## (11-20)-oriented AgW6 surface (R-3), 11.9 Å thick film
DFT-HSE06 results
calculated band gap: 0.0 eV

## BaO3Sc (Pm-3m), tin-on-scandium substitution (Sn_Sc), 1/8 substitution
r2SCAN+SOC results
average DOS within approximately ±0.4 eV of the Fermi level: 0.918 states/eV per atom

## Au5Ca4In (P4/mmm), neutral vacancy on the indium sublattice (V_In), 40 atoms/cell
optPBE-vdW results
average DOS within approximately ±0.4 eV of the Fermi level: 0.537 states/eV per atom

## ordered Mo0.75W0.25O3 (Cm)
rev-vdW-DF2 results
MoO3–WO3 mixing energy (P21/m endmembers as reference): 1.708 meV/atom

## CoCuLaP2 (I-4m2)
HSEsol results
average DOS within approximately ±0.2 eV of the Fermi level: 0.336 states/eV per atom

## La2Lu4IrTe2 (Amm2)
MACE-MPA-0 (machine-learned potential) results
bulk modulus B: 60 GPa

## AgCo4Nb (F-43m), neutral cobalt antisite on the silver site (Co_Ag), 24-atom host supercell, chemical potentials taken from the elemental phases
SevenNet-l3i5 (machine-learned potential) results
formation enthalpy: -0.4 eV

## F6RuTl (R-3), cobalt-on-ruthenium substitution (Co_Ru), 1/4 substitution
PBEsol+U results
total spin moment ms of the cell: 13 Bohr magnetons
max. atomic spin moment ms: 3.504 Bohr magnetons

## AuC2GaTi4 (P-6m2)
r2SCAN+rVV10 results
average DOS within approximately ±0.4 eV of the Fermi level: 0.532 states/eV per atom

## B2Mo3 (P4/mbm), chromium-on-molybdenum substitution (Cr_Mo) (12-fold site), 1/18 substitution
PET-OMat-S (machine-learned potential) results
energy of substitution: -0.3 eV

## (11-20)-oriented BaIr surface (P6_3/mmc), 10.9 Å thick film
DFT-PBEsol results
average DOS within approximately ±0.2 eV of the Fermi level: 1.196 states/eV per atom

## O6Pb2TiZr (Cm), neutral vacancy on the zirconium sublattice (V_Zr), 40 atoms/cell
TASK results
remark: doubtful
calculated widest gap in the density of states around EF: 1.674 eV

## CaCs4F5 (I4/m)
DFT-PBEsol results
formation energy from the elements: -2.8 eV atom⁻¹

## (11-20)-oriented GeNiSr2 surface (R3m), 4.2 Å thick film
DFT-HSE06 results
remark: doubtful: it includes the strain energy of another functional's geometry
surface formation energy: 0.7 J/m^2

## Ca2MnO6W (P2_1/c), neutral oxygen self-interstitial (O_i), 40-atom host supercell, chemical potentials taken from the elemental phases
DFT-r2SCAN results
remark: not the ground state
formation enthalpy: 0.3 eV

## AuCu3In5Sn3 (Cm)
DFT-r2SCAN results
density: 8.296 g/cm³
mean NN distance: 2.754 angstrom
unit-cell edge length a: 9.053 angstrom
lattice constant b: 9.065 angstrom
cell parameter along the c axis: 7.859 angstrom
lattice parameter β (conventional cell): 125.1 °

## fcc Co
LDA (VWN) results
average DOS within approximately ±0.4 eV of the Fermi level: 1.231 states/eV per atom
spin polarization near the Fermi level: -58.56 %
max. atomic spin moment ms: 1.646 Bohr magnetons
experiment: Co (cubic close-packed (fcc), nanocrystalline, Fm-3m): ordered moment 1.8 μB (film, 21.6 nm, for Co, 300 K, SQUID magnetometry)

## α-B3LaO6, arsenic-on-oxygen substitution (As_O) (site 1 of 3), 1/36 substitution
SevenNet-0 (machine-learned potential) results
energy of substitution: 7.1 eV

## NiV2Se6 (C2/m), sheet, 2 layers
r2SCAN+rVV10 results
vacuum work function: 5.3 eV

## Br6Ca2Pb (C2/m), 2D sheet, 1 monolayer
rVV10 results
ionization potential (IP): 7.2 eV

## Ca2O7Ta2 (Fd-3m), strontium-on-calcium substitution (Sr_Ca), 1/8 substitution
DFT-r2SCAN results
unit-cell edge length a: 10.46 angstrom
average distance from the impurity site to the 2 nearest atoms: 2.395 angstrom
relative change in mean atomic volume: 0.776 %

## ordered Hf0.5Zr0.5V2 (F-43m), tantalum-on-hafnium substitution (Ta_Hf), 1/4 substitution
DFT-r2SCAN results
unit-cell edge length a: 7.289 angstrom
average distance from the impurity site to the 16 nearest atoms: 3.009 angstrom
relative change in mean atomic volume: -0.865 %

## CoGa3Sc (Pm-3m), lithium-on-gallium substitution (Li_Ga) (14-fold site), 1/18 substitution
r2SCAN+SOC results
average DOS within approximately ±0.4 eV of the Fermi level: 0.461 states/eV per atom

## (11-20)-oriented Co3Zn surface (P-6m2), 5.0 Å thick film
DFT-HSE06 results
remark: doubtful: the cells may be in different spin or electronic states, so their differences needn't come from the stated change
vacuum work function: 4.3 eV

## (010)-oriented AuCuSr2 surface (P2_1/m), 8.9 Å thick film
DFT-HSE06 results
remark: doubtful: it includes the strain energy of another functional's geometry
surface formation energy: 0.6 J/m^2

## Mo3P (C2)
BEEF-vdW results
average DOS within approximately ±0.4 eV of the Fermi level: 0.714 states/eV per atom

## Co4Ni4PdPt4 (I4/m)
DFT-r2SCAN results
magnetic moment per atom: 1.0 μB/atom

## Hf5Si4 (P4_12_12), tin-on-silicon substitution (Sn_Si) (site 1 of 2), 1/16 substitution
DFT-r2SCAN results
unit-cell edge length a: 7.074 angstrom
cell parameter along the c axis: 12.91 angstrom
average distance from the impurity site to the 9 nearest atoms: 2.849 angstrom
relative change in mean atomic volume: 1.636 %

## Ga2PAs (P-4m2), neutral Ga-on-As antisite, 32-atom cell, from the pure elements
DFT-r2SCAN results
remark: doubtful
formation enthalpy: 2.2 eV

## Sc2PBi (R-3m)
PET-OMAD-S (machine-learned potential) results
bulk modulus B: 78 GPa

## As3Se2 (R-3m), neutral Se vacancy, 35-atom cell
r2SCAN+D3(BJ)-ATM results
average DOS within approximately ±0.4 eV of the Fermi level: 0.339 states/eV per atom

## ordered GaP0.25Sb0.75 (R3m), tin-on-antimony substitution (Sn_Sb) (site 2 of 3), 1/12 substitution
DFT-PBEsol results
energy of substitution: 0.5 eV